Computed values

1. Ag2Cr in I4/mmm: DFT-PBEsol DOS within ~0.4 eV of EF 0.513 states/eV per atom, frequency of the highest optical mode at Γ in the computed cell 202.4 cm⁻¹, maximum atom-resolved spin moment 3.631 μB
2. CoPt3Al12 in P4/mmm, -2.25% biaxial strain in the (001) plane, other dimensions held: DFT-PBEsol DOS within ~0.4 eV of EF 0.397 states/eV per atom, average in-plane stress (σxx + σyy)/2 (tensile > 0) -8.431 GPa
3. PdNiCo10Mn8 in I4/mmm: DFT (LDA) DOS within ~0.4 eV of EF 1.327 states/eV per atom, spin polarization P close to the Fermi level 20.51 %, maximum atom-resolved spin moment 2.464 μB
4. monoclinic Nb12O29, biaxially strained by +1.6% in the (100) plane, cell otherwise fixed: DFT (LDA) DOS within ~0.4 eV of EF 0.173 states/eV per atom
5. MoRu12 in Im-3, on the lattice of MoAl12: DFT (LDA) DOS within ~0.4 eV of EF 1.341 states/eV per atom
6. Hg6NbZr in Amm2: r2SCAN+SOC DOS within ~0.4 eV of EF 0.616 states/eV per atom
7. Y5Ge3 in P6_3/mcm: DFT-PBEsol DOS within ~0.4 eV of EF 0.641 states/eV per atom
8. NbMoSe4 in Amm2: rev-vdW-DF2 DOS within ~0.4 eV of EF 0.416 states/eV per atom
9. IrU in P2_1/c: optPBE-vdW DOS within ~0.4 eV of EF 2.422 states/eV per atom, spin polarization P close to the Fermi level 43.75 %, maximum atom-resolved spin moment 1.368 μB [experiment: ordered moment = 0.6 μB (for U)]
10. Pt5Ni3Si4 in C2: DFT-PBEsol DOS within ~0.4 eV of EF 0.376 states/eV per atom, Hill-averaged shear modulus GH 64.10 GPa, Hill-averaged Young's modulus 174.7 GPa, E − E(I-42m order, 75% unlike pairs) 17.79 meV atom⁻¹, νH 0.363, vL (polycrystal) 4.907 km s⁻¹
11. TiNbC in P-3m1, P-3m1 order with 25% unlike pairs: DFT (r2SCAN) DOS within ~0.4 eV of EF 0.705 states/eV per atom, E − E(P-3m1 order, 12% unlike pairs) 24.15 meV atom⁻¹
12. tetragonal spinel V2ZnO4, +3% isotropic strain within the (001) plane: DFT-PBEsol DOS within ~0.4 eV of EF 0.696 states/eV per atom, maximum atom-resolved spin moment 1.523 μB, strain energy Es 13.46 meV atom⁻¹, average in-plane stress (σxx + σyy)/2 (tensile > 0) 6.926 GPa [experiment: unstrained V2ZnO4 (I41/amd): ordered moment = 0.65 μB (for V, 1.8 K, neutron powder diffraction)]